DFT results

We ran PET-OMat-S (machine-learned potential) on tetragonal ordered Cd0.5Zn0.5O (P-4m2, #115) and found that its shear modulus (Hill average) is 29.89 GPa, its Young's modulus (Hill average) is 82.09 GPa, its elastic constant C11 is 158.4 GPa, its elastic constant C12 is 63.50 GPa, its elastic constant C13 is 98.34 GPa and its elastic constant C33 is 134.2 GPa.
We ran PET-OMat-S+D3(BJ) (machine-learned potential) on zinc-blende GaAs (F-43m, #216) and found that its shear modulus (Hill average) is 39.25 GPa, its Young's modulus (Hill average) is 98.36 GPa, its elastic constant C11 is 102.4 GPa, its elastic constant C12 is 48.42 GPa, its elastic constant C44 is 50.47 GPa and its Poisson's ratio (Hill average) is 0.253. As measured, it has a shear modulus of 47 GPa (polycrystal, 298 K), a Young's modulus of 117 GPa, a C11 of 118 GPa (293 K), a C12 of 53.5 GPa (zincblende), a C44 of 59.4 GPa (zinc blende, 300 K) and a Poisson's ratio of 0.24.
When trigonal zirconium sulfide (ZrS2) (P-3m1, #164) is calculated with vdW-DF-C09, the shear modulus (Hill average) is 31.56 GPa, the Young's modulus (Hill average) is 76.57 GPa, the elastic constant C11 is 143.2 GPa, the elastic constant C12 is 29.25 GPa and the elastic constant C13 is 12.51 GPa.
We ran DFT (PBEsol) on cubic Ge3As4 (P-43m, #215) and found that its shear modulus (Hill average) is 31.56 GPa, its Young's modulus (Hill average) is 79.73 GPa, its elastic constant C11 is 87.66 GPa, its elastic constant C12 is 40.42 GPa, its elastic constant C44 is 38.31 GPa and its Poisson's ratio (Hill average) is 0.263.
When cubic lithium antimonide (Li3Sb) (Fm-3m, #225) is calculated with rVV10, the shear modulus (Hill average) is 24.76 GPa, the Young's modulus (Hill average) is 58.94 GPa, the elastic constant C11 is 44.42 GPa, the elastic constant C12 is 25.35 GPa and the elastic constant C44 is 45.89 GPa.
When rhombohedral Ge7S2Se5 (R-3m, #166) is calculated with MACE-MPA-0 (machine-learned potential), the shear modulus (Hill average) is 32.83 GPa, the Young's modulus (Hill average) is 84.08 GPa, the elastic constant C11 is 105.7 GPa, the elastic constant C12 is 34.52 GPa, the elastic constant C13 is 51.49 GPa and the elastic constant C33 is 88.14 GPa.
When SnSi4C2Ge3 (Cm) is calculated with PET-OMat-S (machine-learned potential), the shear modulus (Hill average) is 56.20 GPa and the Young's modulus (Hill average) is 140.8 GPa.
When trigonal ordered Hg0.5Zn0.5S (P3m1, #156) is calculated with DFT (PBEsol), the shear modulus (Hill average) is 22.40 GPa, the Young's modulus (Hill average) is 60.42 GPa, the elastic constant C11 is 91.91 GPa, the elastic constant C12 is 51.05 GPa and the elastic constant C13 is 48.18 GPa.
When tetragonal ordered YSc2.5Ga0.5N4 (P4/mmm, #123) is calculated with DFT (PBEsol), the shear modulus (Hill average) is 136.6 GPa, the Young's modulus (Hill average) is 332.6 GPa, the elastic constant C11 is 363.4 GPa, the elastic constant C12 is 95.34 GPa, the elastic constant C13 is 115.5 GPa and the elastic constant C33 is 389.5 GPa.
When tetragonal InGa2PBi2 (I-4m2, #119) is calculated with MACE-MPA-0 (machine-learned potential) (remark: doubtful: it relaxed to a cell whose proportions differ from the given one's by over 8%), the shear modulus (Hill average) is 9.46 GPa, the Young's modulus (Hill average) is 26.43 GPa, the elastic constant C11 is 52.91 GPa, the elastic constant C12 is 31.36 GPa, the elastic constant C13 is 40.72 GPa and the elastic constant C33 is 63.06 GPa.
When tetragonal scandium aluminum nitride (Sc2AlN3) (I4/mmm, #139) is calculated with PET-MAD-S 1.6 (machine-learned potential), the shear modulus (Hill average) is 175.3 GPa, the Young's modulus (Hill average) is 407.5 GPa, the elastic constant C11 is 444.5 GPa, the elastic constant C12 is 42.38 GPa, the elastic constant C13 is 109.9 GPa and the elastic constant C33 is 398.4 GPa.
We ran GFN1-xTB (tight binding) on fcc Cu and found that its shear modulus (Hill average) is 17.60 GPa, its Young's modulus (Hill average) is 48.85 GPa, its elastic constant C11 is 86.33 GPa, its elastic constant C12 is 65.28 GPa, its elastic constant C44 is 24.85 GPa and its Poisson's ratio (Hill average) is 0.387. Measurements on Cu (Fm-3m) find a shear modulus of 48.3 GPa (fcc), a Young's modulus of 120 GPa (293 K, soft), a C11 of 168.4 GPa (single crystal, 300 K, adiabatic), a C12 of 121 GPa (single crystal, 300 K), a C44 of 75.3 GPa and a Poisson's ratio of 0.35 (fcc).
When wurtzite GaP is calculated with BLYP+D3, the shear modulus (Hill average) is 51.34 GPa, the Young's modulus (Hill average) is 124.3 GPa, the elastic constant C11 is 142.7 GPa, the elastic constant C12 is 40.43 GPa and the elastic constant C13 is 24.18 GPa. Measurements on GaP (F-43m) find a shear modulus of 55.3 GPa (isotropic average of measured elastic constants) and a Young's modulus of 140 GPa.
When cubic perovskite BaPbO3 is calculated with SevenNet-0 (machine-learned potential), the shear modulus (Hill average) is 61.45 GPa, the Young's modulus (Hill average) is 152.3 GPa, the elastic constant C11 is 204.0 GPa, the elastic constant C12 is 44.27 GPa and the elastic constant C44 is 51.50 GPa.
When tetragonal Mn-Fe-Ni compound MnFeNi2 (P4/mmm, #123) is calculated with MEAM (force field), the shear modulus (Hill average) is 66.41 GPa, the Young's modulus (Hill average) is 176.2 GPa, the Poisson's ratio (Hill average) is 0.326, the longitudinal speed of sound in a polycrystal is 5.615 km/s, the transverse speed of sound in a polycrystal is 2.851 km/s and the elastic Debye temperature is 420.3 K.
When VWGeSi3 (Amm2) is calculated with PET-OMAD-S (machine-learned potential), the shear modulus (Hill average) is 145.7 GPa, the Young's modulus (Hill average) is 347.4 GPa, the Poisson's ratio (Hill average) is 0.192, the longitudinal speed of sound in a polycrystal is 6.868 km/s, the transverse speed of sound in a polycrystal is 4.240 km/s and the elastic Debye temperature is 586.6 K.
We ran DFT (PBE) on aluminate sodalite Ca4Al6O12S and found that its shear modulus (Hill average) is 30.81 GPa, its Young's modulus (Hill average) is 82.86 GPa, its elastic constant C11 is 119.2 GPa, its elastic constant C12 is 73.79 GPa and its elastic constant C44 is 37.78 GPa.
We ran EAM (force field) on FeCoNi2 (I-4m2) and found that its shear modulus (Hill average) is 63.11 GPa, its Young's modulus (Hill average) is 167.3 GPa, its elastic constant C11 is 199.2 GPa, its elastic constant C12 is 137.6 GPa, its elastic constant C13 is 144.6 GPa and its elastic constant C33 is 190.6 GPa.
When cubic ordered AlSb0.75As0.25 (P-43m, #215) is calculated with SevenNet-0 (machine-learned potential), the shear modulus (Hill average) is 19.95 GPa, the Young's modulus (Hill average) is 53.14 GPa, the elastic constant C11 is 73.19 GPa, the elastic constant C12 is 42.32 GPa and the elastic constant C44 is 23.69 GPa.
When MgZnO2 (P3m1) is calculated with DFT (PBEsol), the shear modulus (Hill average) is 42.83 GPa, the Young's modulus (Hill average) is 115.8 GPa and the energy relative to the Cm structure is 1.40 meV/atom.
When monoclinic ordered Cd0.5Hg0.5S0.875Se0.125 (Pm, #6) is calculated with SevenNet-0 (machine-learned potential), the shear modulus (Hill average) is 12.92 GPa, the Young's modulus (Hill average) is 35.61 GPa, the Poisson's ratio (Hill average) is 0.378, the longitudinal speed of sound in a polycrystal is 3.331 km/s, the transverse speed of sound in a polycrystal is 1.474 km/s and the elastic Debye temperature is 164.8 K.
We ran Tersoff (force field) on c-Si and found that its shear modulus (Hill average) is 57.13 GPa, its Young's modulus (Hill average) is 143.8 GPa, its elastic constant C11 is 169.3 GPa, its elastic constant C12 is 64.15 GPa, its elastic constant C44 is 60.39 GPa and its Poisson's ratio (Hill average) is 0.258. Measurements on it find a shear modulus of 66.5 GPa, a Young's modulus of 160 GPa (diamond), a C11 of 166 GPa (diamond, ultrasonic wave propagation), a C12 of 64 GPa (cubic, single crystal, 298 K, adiabatic), a C44 of 79.6 GPa (cubic, single crystal, 298 K) and a Poisson's ratio of 0.27 (298 K).
We ran MACE-MPA-0 (machine-learned potential) on orthorhombic ZrGeO4 (Cmmm, #65) and found that its shear modulus (Hill average) is 96.35 GPa, its Young's modulus (Hill average) is 248.4 GPa, its Poisson's ratio (Hill average) is 0.289, its longitudinal speed of sound in a polycrystal is 7.707 km/s, its transverse speed of sound in a polycrystal is 4.198 km/s and its elastic Debye temperature is 617.0 K.
We ran DFT (PBE) on ScCu2AlO4 (P-3m1) and found that its shear modulus (Hill average) is 54.53 GPa, its Young's modulus (Hill average) is 145.5 GPa, its elastic constant C11 is 214.5 GPa, its elastic constant C12 is 74.84 GPa and its elastic constant C13 is 94.68 GPa.
We ran SevenNet-0 (machine-learned potential) on monoclinic ruthenium nickel germanide (RuNiGe2) (P2_1, #4) and found that its shear modulus (Hill average) is 13.88 GPa, its Young's modulus (Hill average) is 40.24 GPa, its Poisson's ratio (Hill average) is 0.450, its longitudinal speed of sound in a polycrystal is 4.087 km/s, its transverse speed of sound in a polycrystal is 1.238 km/s and its elastic Debye temperature is 174.3 K.
We ran PET-OMat-S (machine-learned potential) on cubic Mg3PCl3 (Pm-3m, #221) and found that its shear modulus (Hill average) is 35.85 GPa, its Young's modulus (Hill average) is 88.13 GPa, its elastic constant C11 is 104.2 GPa, its elastic constant C12 is 29.24 GPa, its elastic constant C44 is 34.80 GPa and its Poisson's ratio (Hill average) is 0.229.
We ran DFT-LDA on wurtzite BAs (P6_3mc, #186) and found that its shear modulus (Hill average) is 135.8 GPa, its Young's modulus (Hill average) is 312.4 GPa, its elastic constant C11 is 348.9 GPa, its elastic constant C12 is 62.91 GPa and its elastic constant C13 is 30.48 GPa. Measurements on BAs (cubic, F-43m) find a Young's modulus of 388 GPa (single crystal). Measurements on BAs (zincblende, F-43m) find a shear modulus of 128 GPa (single crystal, averaged).
We ran SevenNet-l3i5 (machine-learned potential) on cubic calcium copper hydride (CaCuH3) (Pm-3m, #221) and found that its shear modulus (Hill average) is 16.97 GPa, its Young's modulus (Hill average) is 46.58 GPa, its elastic constant C11 is 66.50 GPa, its elastic constant C12 is 58.33 GPa and its elastic constant C44 is 39.11 GPa.
When trigonal Zn5HgSe5Te (P3m1, #156) is calculated with Stillinger-Weber (force field), the shear modulus (Hill average) is 28.73 GPa, the Young's modulus (Hill average) is 75.76 GPa, the elastic constant C11 is 124.4 GPa, the elastic constant C12 is 57.40 GPa, the elastic constant C13 is 42.94 GPa and the elastic constant C33 is 98.19 GPa.
When orthorhombic Ti-Mo-Al compound TiMoAl4 (Amm2, #38) is calculated with EAM (force field) (remark: doubtful: it relaxed to a cell whose proportions differ from the given one's by over 8%), the shear modulus (Hill average) is 18.73 GPa and the Young's modulus (Hill average) is 50.07 GPa.
We ran MACE-MPA-0 (machine-learned potential) on tetragonal V2O2Se (I4/mmm, #139) and found that its shear modulus (Hill average) is 70.87 GPa, its Young's modulus (Hill average) is 183.0 GPa, its elastic constant C11 is 214.5 GPa, its elastic constant C12 is 115.2 GPa, its elastic constant C13 is 83.32 GPa and its elastic constant C33 is 332.8 GPa.
We ran PET-OMat-S (machine-learned potential) on tetragonal Fe-Co-Pt compound Fe4Co3Pt (P4/mmm, #123) and found that its shear modulus (Hill average) is 49.90 GPa, its Young's modulus (Hill average) is 136.1 GPa, its elastic constant C11 is 183.6 GPa, its elastic constant C12 is 158.6 GPa, its elastic constant C13 is 159.1 GPa and its elastic constant C33 is 183.1 GPa.